formula  space group  system  experimental value  method  remark  result
C10H10O4Te2  #2  at 1 GPa  -  r2SCAN+D4+SOC  -  theoretical E_g^dir 2.922 eV
La2Hf2O7  C2/m  -  -  DFT-r2SCAN  -  theoretical E_g^dir 4.759 eV
BiPSe3  #11  -  -  DFT-HSE06  -  theoretical E_g^dir 1.078 eV; harmonic average of the effective mass of holes over crystal directions 0.269 m0
C7H9N  #15  at 6 GPa  -  B1WC  -  theoretical E_g^dir 4.653 eV
ordered Zr0.75Hf0.25O2  #25  applied [100]–[010] shear of +3%  -  HSE06@PBE  -  theoretical E_g^dir 6.122 eV
Mg2SnSiN4  I-4  +2% uniaxial strain along [001]  -  HSE06@PBE  -  theoretical E_g^dir 3.623 eV
Cu2GeSe3  #36  (010) in-plane biaxial strain of -1.5%, no out-of-plane cell relaxation  unstrained Cu2GeSe3 (Imm2): band gap 0.78 eV (direct)  N12-SX  -  theoretical E_g^dir 0.997 eV
bismuth sulfide Bi2S3  #56  (001)-plane biaxial strain: +2.4%  Bi2S3 (Pnma): smallest direct gap 1.7 eV (electrodeposited film)  optB88-vdW  -  theoretical E_g^dir 1.706 eV
tetragonal BaO2  I4/mmm  -  -  DFT-HSE06  -  theoretical E_g^dir 3.797 eV
MgHg4S2Se3  R3m  -0.75% biaxial strain in the (0001) plane  -  DFT-HSE06  -  theoretical E_g^dir 0.348 eV
CGa4Cl6O  #160  -  -  optB86b-vdW  -  theoretical E_g^dir 2.700 eV
magnesium mercury zinc selenide MgHgZnSe3  #44  -  -  DD-r2SCANH  -  theoretical E_g^dir 1.728 eV
Hf3Pt2S7Se3  #156  -  -  r2SCAN0  -  theoretical E_g^dir 2.655 eV
1T-PtS2  P-3m1  +3.38% shear strain between [1-100] and [0001]  -  r2SCAN+D3(BJ)  -  theoretical E_g^dir 0.956 eV
cubic double perovskite Sr2AlTaO6  -  -  -  TPSSh  -  theoretical E_g^dir 4.589 eV; 50th-percentile optical transition energy 10.37 eV
K4Cd4As2BiSb  I4mm  -  -  OFR2  -  theoretical E_g^dir 0.254 eV
Ruddlesden–Popper Ba3Hf2S7  #139  applied [110]–[001] shear of +1.2%  -  DFT-HSE06  -  theoretical E_g^dir 1.780 eV; energy relative to the unstrained structure 0.319 meV per atom; τ 0.322 GPa
ordered Mg0.8Zn0.2Se  #160  -  -  DFT-HSE06  -  theoretical E_g^dir 3.054 eV
alpha-NaCoO2  -  -  -  GW (G₀W₀@PBEsol)  -  theoretical E_g^dir 1.808 eV
C2H6Cl5SeTa  #36  applied [001]–[100] shear of +1.12%  -  r2SCAN+D3(BJ)  doubtful: the cell may not be fully relaxed  theoretical E_g^dir 2.512 eV
SrCaAg2AsP  #164  (0001)-plane biaxial strain: +3%  -  PBEsol0  -  theoretical E_g^dir 0.973 eV
cadmium indium selenide CdIn4Se7  #15  -  -  evGW0@r2SCAN  -  theoretical E_g^dir 1.122 eV
gallium iodide GaI2  #8  -  -  DFT-HSE06  -  theoretical E_g^dir 3.224 eV; harmonic average of the effective mass of holes over crystal directions 0.947 m0
LaTaN2O  #99  -  LaTaN2O (alloy, Imma): band gap 2.0 eV (optical measurement)  HSE12  -  theoretical E_g^dir 2.169 eV
CdZrSi2O7  #5  -1.5% [100] uniaxial strain  -  evGW@r2SCAN  -  theoretical E_g^dir 6.930 eV
Al4PAsSb2  #121  -  -  r2SCANh  -  theoretical E_g^dir 1.774 eV
LuInC3N6  R3  -  -  DFT-HSE06  -  theoretical E_g^dir 4.229 eV; 50th-percentile optical transition energy 8.548 eV
rhombohedral BiAlO3  -  -1.2% [11-20] uniaxial strain  -  DFT-r2SCAN  -  theoretical E_g^dir 3.391 eV
RbLiH2Br2Cl2  #5  -2.4% [010] uniaxial strain  -  revTPSS  -  theoretical E_g^dir 4.923 eV
SrCa3Ge4O12  #6  -  -  DFT-HSE06  -  theoretical E_g^dir 3.564 eV
lithium silver tantalum selenide LiAg2TaSe4  #82  -  -  DFT-r2SCAN  -  theoretical E_g^dir 1.899 eV
Sn4Hg2S3Te3  Pm  -  -  DFT-PBEsol  -  theoretical E_g^dir 0.570 eV